Computed values

Measurements on GaPO4 (P3121) find a band gap of 7.1 eV.
Q: What does HSE06 give for α-GaPO4 [P3121, trigonal]?
A: The calculated energy band gap is 6.66 eV.

Q: What does HSE06 give for Sb3AsS6 [Pmc21, orthorhombic]?
A: The calculated energy band gap is 1.45 eV.

Task: estimate the DD-RSH-CAM with spin-orbit coupling result for NaTaN2 [R-3m, rhombohedral].
Answer: calculated energy band gap 2.43 eV

Q: What does G0W0 with spin-orbit coupling give for Sr2AuSb [Fm-3m, cubic]?
A: The calculated energy band gap is 0.80 eV.

Task: estimate the r2SCAN+rVV10 result for ordered Mg0.5Cd0.5Te0.75Se0.25 [Cm, monoclinic].
Answer: calculated energy band gap 1.73 eV

As measured, TiO2 (I41/amd) has a band gap of 3.3 eV (anatase, approximate value).
Q: What does an optimally tuned hybrid give for anatase TiO2 [I41/amd]?
A: The calculated energy band gap is 3.78 eV.

Task: estimate the r²SCAN result for ZnSnSbP [I212121].
Answer: calculated energy band gap 0.14 eV

In experiments on RuMo2Se4 (Chevrel phase, R-3), the band gap is 1.3 eV.
Q: What does DD-RSH-CAM with spin-orbit coupling give for RuMo2Se4 [P-1, triclinic]?
A: The calculated energy band gap is 0.78 eV.

Task: estimate the HSE06 result for ordered AgIn0.5Ga0.5TeSe [C2, monoclinic].
Answer: calculated energy band gap 1.11 eV

Measurements on ZnTe (P63mc) find a band gap of 2.3 eV (nanostructure, micro-photoluminescence of single nanowires at room temperature).
Q: What does evGW0 give for hexagonal ZnTe [P63mc, hexagonal]?
A: The calculated energy band gap is 2.75 eV.

Task: estimate the HSE06 result for Rb2C2O4 [Pbam, orthorhombic].
Answer: calculated energy band gap 4.66 eV

Task: estimate the HSE06 result for Cu2CdSn3S8 [P4332, cubic].
Answer: calculated energy band gap 1.63 eV

Task: estimate the HSEsol result for Cu2HgGeTe2Se2 [C2, monoclinic].
Answer: calculated energy band gap 0.45 eV

Q: What does r²SCAN give for Tl2BeSiTe4 [I-42m, tetragonal]?
A: The calculated energy band gap is 0.72 eV.

Q: What does G0W0 with spin-orbit coupling give for CsAgTe [Pmma, orthorhombic]?
A: The calculated energy band gap is 2.80 eV.

In the lab, CaTe (Fm-3m) shows an optical gap of 4.1 eV.
Q: What does HSE06 give for CaTe [Pm-3m]?
A: The calculated energy band gap is 0.37 eV.

Task: estimate the HSE06 result for Ba15CaTi24O64 [Cm].
Answer: calculated energy band gap 4.33 eV

Experiment gives B6As (R-3m) a band gap of 3.47 eV.
Q: What does G0W0 with spin-orbit coupling give for B6As [R-3m, rhombohedral]?
A: The calculated energy band gap is 3.57 eV.

Q: What does r2SCAN+rVV10 give for BiCoO(AsO4) [P-1, triclinic]?
A: The calculated energy band gap is 1.68 eV.

Q: What does an optimally tuned hybrid with spin-orbit coupling give for K3TcN3 [P21/c, monoclinic]?
A: The calculated energy band gap is 3.10 eV.

Task: estimate the HSE06 result for Ca2P2Se6 [P21/c, monoclinic].
Answer: calculated energy band gap 3.19 eV

Q: What does an optimally tuned hybrid with spin-orbit coupling give for HfSnO4 [Cmmm]?
A: The calculated energy band gap is 4.87 eV.

Task: estimate the r2SCAN+rVV10 result for Na2LaCu2Te4 [C2/m, monoclinic].
Answer: calculated energy band gap 0.00 eV

Task: estimate the r²SCAN result for Ag16Mg7BeGe8O32 [I-4] (no spin).
Answer: calculated energy band gap 0.81 eV